Computed values

B3 BeTe, uniaxial strain ε = +1% along [001] | SCAN | V/N: 22.5 Å^3/atom
Li3Sc3Ag3Al2Ga (Imm2), +0.5% (001) biaxial strain | r²SCAN | V/N: 16.8 Å^3/atom
ZrNbB4 (Pmma), SL with (m, n) = (2, 2) | SCAN | V/N: 9.8 Å^3/atom
LaY4Au (P4/mmm) | PBEsol | V/N: 28.7 Å^3/atom
Cd6Se3STe2 (C2) | HSE06 | V/N: 30.4 Å^3/atom
Sr2Mg2HfScAu4 (C222) | r²SCAN | V/N: 24.3 Å^3/atom
ordered Ba0.5Sr0.5TaO3 (P4/mmm) | vdW-DF-cx | V/N: 13.4 Å^3/atom
ordered In0.25Ga0.75P0.5Sb0.5 (Pm) | r2SCAN+SOC | V/N: 25.6 Å^3/atom
Cs2TiBr4Cl2 (I4/mmm) | r2SCAN+rVV10 | V/N: 32.0 Å^3/atom
ordered HgGe0.5Si0.5As2 (I-42m) | BEEF-vdW | V/N: 26.7 Å^3/atom
SnMoS4 (R3m) | HSE06+D3(BJ) | V/N: 18.8 Å^3/atom
PoAlGaTe4 (I-4) | r2SCAN+D4 | V/N: 32.6 Å^3/atom
In2Al2NP3 (Amm2), -3% (001) biaxial strain | r²SCAN | V/N: 19.5 Å^3/atom
ordered Zn0.75Hg0.25S (Cmmm) | HSE06 | V/N: 17.8 Å^3/atom
Y2CuTe (R3m) | PBEsol | V/N: 25.7 Å^3/atom
LaYCd2 (Fm-3m) | r²SCAN | V/N: 28.4 Å^3/atom
GeSi3C3Sn (Amm2) | PET-OMat-S (machine-learned potential) | V/N: 14.3 Å^3/atom
SrAg5Zn (I-4m2) | r²SCAN | V/N: 19.8 Å^3/atom
Cu2AuAsSe4 (I-42m) | MACE-MPA-0 (machine-learned potential) | V/N: 23.5 Å^3/atom
CdMgTe2 (P4/mmm) | PBEsol | V/N: 26.6 Å^3/atom
Ca2AlTaO6 (Fm-3m) | HSE06 | V/N: 11.3 Å^3/atom
Ba3AlO4F (I4/mcm) | PBEsol | V/N: 16.3 Å^3/atom
Cd3Ag (Cmmm) | r2SCAN+SOC | V/N: 19.9 Å^3/atom
MoGe (Pm-3m) | PET-OMat-S (machine-learned potential) | V/N: 15.3 Å^3/atom
CsLi2LaI6 (R3) | r²SCAN | V/N: 41.2 Å^3/atom
Co2Fe (C2/c) | HSE06 (remark: doubtful) | V/N: 12.1 Å^3/atom
Cu2O (Fd-3m) | r²SCAN | V/N: 24.5 Å^3/atom [measured: Cu2O (Pn-3m): volume = 12.97 Å³/atom (diffraction)]
La2YLuO6 (P-6m2) | SevenNet-l3i5+D3(BJ) (machine-learned potential) | V/N: 20.0 Å^3/atom
KAgZnS2 (P2/c) | SevenNet-l3i5 (machine-learned potential) | V/N: 25.3 Å^3/atom
Ba2LiCu (P4/mmm) | PBEsol | V/N: 33.7 Å^3/atom
ordered BeSe0.4Te0.6 (I-4m2) | PET-OMat-S (machine-learned potential) | V/N: 20.5 Å^3/atom
SrAu2Ga (R-3m) | LDA | V/N: 22.4 Å^3/atom